Simulation summary

Crystal	Symmetry	System	Functional	Remark	Result	measured
ordered InP0.6As0.4	R3m, #160	-	GFN1-xTB (tight binding)	-	Hill shear modulus 19.72 GPa; polycrystalline Young's modulus (Hill) 53.44 GPa; elastic tensor component C11 92.05 GPa; elastic tensor component C12 48.99 GPa; elastic tensor component C13 42.96 GPa; elastic tensor component C33 97.29 GPa	-
B3P2As	Cmc2_1, #36	-	GGA-PBEsol	-	volume 12.2 Å^3/atom	-
famatinite-type Ga0.75Al0.25As	-	uniaxial strain ∥ [100]: +3%	MACE-MPA-0 (machine-learned potential)	-	volume 23.8 Å^3/atom	-
intermetallic Ag2PdSn	Pm, #6	-	MACE-MPA-0 (machine-learned potential)	without LO-TO splitting	highest phonon wavenumber at q = 0 (without LO–TO splitting) 149 1/cm	-
scandium titanium oxide Sc2Ti2O7	C2/m, #12	uniaxial strain ∥ [100]: +1.5%	GW (G0W0 from PBE)	-	calculated band gap 5.78 eV	-
arsenic(III) iodide	R-3, #148	at 4 GPa	rev-vdW-DF2	without LO-TO splitting	highest phonon wavenumber at q = 0 (without LO–TO splitting) 208 1/cm	AsI3 (R-3) at ambient pressure: highest zone-centre phonon 216 cm⁻¹ (solid-state vibrational spectra)
lithium iron manganese oxide Li2FeMn3O8	R3m, #160	-	vdW-DF-cx	-	total magnetic moment per atom 0.27 μ_B/atom	-
ordered Cd0.5Zn0.5S	R3m, #160	-	GGA-PBEsol	-	harmonic mean of the directional hole effective masses 0.330 m0	-
iridium nickel germanide IrNiGe	P6_3/mmc, #194	-	PET-OMat-S (machine-learned potential)	without LO-TO splitting	highest phonon wavenumber at q = 0 (without LO–TO splitting) 252 1/cm	-
GeSb2S2Te2	-	sheet, +1.6% biaxial strain in its plane	rVV10	doubtful	VBM depth below vacuum 6.40 eV	-
SnCSi2O8	Cmmm, #65	-	GGA-PBE	-	crystallographic density D_x 4.678 g/cm^3; mean nearest-neighbour distance 1.689 angstrom; unit cell dimension a 6.172 angstrom; cell parameter along the b axis 6.698 angstrom; unit-cell parameter c 5.407 angstrom; average of the 6 shortest interatomic distances from the C site 1.763 angstrom	-
Pb2GeS3	P3m1, #156	constrained to the Pb2GeSe3 lattice	GGA-PBEsol	-	harmonic mean of the directional hole effective masses 0.255 m0	-
Ga3P2As	I-4m2	-	GFN1-xTB (tight binding)	-	elastic tensor component C44 44.22 GPa; Poisson's ratio ν_H in the Hill approximation 0.271; empirically predicted hardness H_V 5.318 GPa; aggregate compressional wave velocity V_P 5.179 km s⁻¹; transverse elastic wave velocity in the polycrystal 2.905 km s⁻¹; Debye temperature (elastic) 338.7 K	-
hafnium tin selenide Hf2SnSe6	Immm, #71	-	GGA-PBE	-	longest Se bond length in the first coordination shell 3.091 angstrom	-
strontium niobium nickel oxide SrNbNi4O8	P4/m, #83	-	r²SCAN	-	largest on-site spin moment 1.170 μ_B	-
ZrHfSiO6	P2, #3	-	GGA-PBEsol	-	m_e* 0.61 m0	-